crystal	symmetry	measured	method	longitudinal acoustic velocity (v_L) [km s⁻¹]	transverse sound velocity [km s⁻¹]	Debye temperature [K]
wurtzite ZnO	P63mc	longitudinal speed of sound 6400 m/s, or 6.4 km/s (hexagonal, point group 6mm, single crystal, extensional mode), transverse speed of sound 2.95 km/s (zincite), Debye temperature 415 K	GGA-PBEsol	5.90	2.66	392
rock salt lithium hydride	-	longitudinal speed of sound 10.15 km/s (polycrystal, 298 K, 7Li isotope, Voigt average of single-crystal constants, ultrasound), transverse speed of sound 7.18 km/s (polycrystal, 298 K, 6Li isotope, ultrasound), Debye temperature 1135 K (from elastic constants, from ultrasonic elastic constants)	BLYP	10.4	6.96	1113
CsCl-type PdIn	-	-	revPBE	3.68	1.62	203
rhombohedral bismuth(III) selenide	-	Debye temperature 182 K (calorimetric, low-temperature specific heat)	SCAN	2.65	1.59	161
CsSCN	Pnma	Debye temperature 132 K (from elastic constants, from room-temperature ultrasonic elastic constants)	revPBE+D3	2.29	1.09	115
CrB-type ZrNi	-	Debye temperature 270 K (CrB type)	vdW-DF2	4.91	2.17	275
AlSb	F-43m	longitudinal speed of sound 4.85 km/s (298 K), transverse speed of sound 2.84 km/s, Debye temperature 292 K	vdW-DF-cx	4.69	2.63	280
alpha-samarium	-	longitudinal speed of sound 2.89 km/s, transverse speed of sound 1.64 km/s, Debye temperature 169 K (calorimetric)	revTPSS	3.03	1.78	183
monoclinic zinc tungstate	-	-	BEEF-vdW	4.68	2.19	314
alpha-titanium	P63/mmc, no. 194	longitudinal speed of sound 6.004 km/s (polycrystal, 298 K, ultrasonic), transverse speed of sound 3125 m/s (298 K), Debye temperature 420 K (hcp, determined near 4 K)	optB86b-vdW	6.19	3.17	411
Ti2AlC MAX phase	P63/mmc, no. 194	longitudinal speed of sound 8.525 km/s (polycrystal, ultrasonic speeds of sound), transverse speed of sound 5.423 km/s (polycrystal, resonant ultrasound spectroscopy), Debye temperature 746 K (211 MAX phase, calorimetric)	GGA-PBE	8.50	5.33	725
marcasite-type RuSb2	Pnnm	Debye temperature 359 K (single crystal, calorimetric, specific heat)	vdW-DF2	4.56	2.77	312